Calculated properties

- Cu<sub>4</sub>NaS<sub>4</sub> in #164: r2SCAN electronic DOS in a window of about ±0.2 eV centered on the Fermi energy 0.251 states/eV per atom
- Hg<sub>3</sub>Cd<sub>2</sub>S<sub>2</sub>Te<sub>3</sub> in #44, 6 GPa: MS-PBEl electronic DOS in a window of about ±0.2 eV centered on the Fermi energy 0.348 states/eV per atom
- B20-type MnGe, UUDD spin arrangement: LDA electronic DOS in a window of about ±0.2 eV centered on the Fermi energy 1.242 states/eV per atom, largest on-site spin moment 0.580 μ_B [measured: MnGe (B20 cubic, P213): ordered moment = 1.83 μB (for Mn, 10 K, neutron powder diffraction)]
- AuTi<sub>3</sub> in #221, with the lattice vectors of Ti<sub>3</sub>Cu: PBEsol electronic DOS in a window of about ±0.2 eV centered on the Fermi energy 1.434 states/eV per atom, mean magnitude of the group velocity on the Fermi surface 2.117 10⁵ m/s